BEEF-vdW run on tetragonal MgS2Zn (I-42d) finished: volume = 22 A^3/atom
SCAN run on NbGe2 (I4/mmm) finished: volume = 16 A^3/atom
OFR2 run on NbHfAl (Imma) finished: density of states within about 0.2 eV of the Fermi energy = 0.914 states/eV per atom
PET-OMat-S (machine-learned potential) run on tetragonal Mg2NSnY (P4/mmm) (remark: without LO-TO splitting) finished: highest-frequency Γ mode without LO–TO splitting = 384 1/cm
hybrid DFT (HSE06) run on trigonal BaCu2ScSi2 (P-3m1) finished: density of states within about 0.2 eV of the Fermi energy = 0.298 states/eV per atom
sX-LDA run on trigonal Al3IrMo3Ru (P3m1) finished: calculated E_gap = 0.0 eV
BLYP run on L12 CrPd3 (remark: not the ground state) finished: magnetic moment = 0.8 μB per atom
rigid-ion Morse (force field) run on MgZn5O6 (P31m) finished: C44 = 42.37 GPa, ν_VRH = 0.381, longitudinal sound velocity vl (polycrystalline) = 6.071 km/s, aggregate shear-wave velocity VS = 2.664 km/s, ΘD (elastic) = 394.5 K
RPA@r2SCAN run on tetragonal Cl4InNa (I-4) finished: formation energy = -1.5 eV atom⁻¹
MACE-MPA-0 (machine-learned potential) run on tetragonal AlCaSr2 (P4/mmm) finished: volume = 39 A^3/atom
DFT-LDA run on ReB2-type B2Ru, -1% strain applied along the [0001] axis finished: volume = 9 A^3/atom [experiment: unstrained B2Ru (Pmmn): volume 8.97 Å³/atom (diffraction)]
r2SCAN+rVV10 run on rhombohedral CuFO2Sr2 (R-3m) finished: volume = 18 A^3/atom
DFT (r2SCAN) run on monoclinic CsInSe2 (C2/c) (remark: without LO-TO splitting) finished: highest-frequency Γ mode without LO–TO splitting = 241 1/cm
PET-OMAD-S (machine-learned potential) run on rhombohedral CIrV2 (R3m) finished: formation energy = -0.6 eV atom⁻¹
DFT (r2SCAN) run on tetragonal Al2CuPt (I-4m2) finished: ρ_calc = 9.481 g/cm^3, avg. NN distance rNN = 2.643 Å, unit-cell parameter a = 3.737 Å, c lattice constant = 7.840 Å, mean distance d_avg of the 12 nearest atoms from the Cu site = 2.686 Å
DFT (r2SCAN) run on triclinic AsGa2In4P3Sb2 (P1) finished: volume = 27 A^3/atom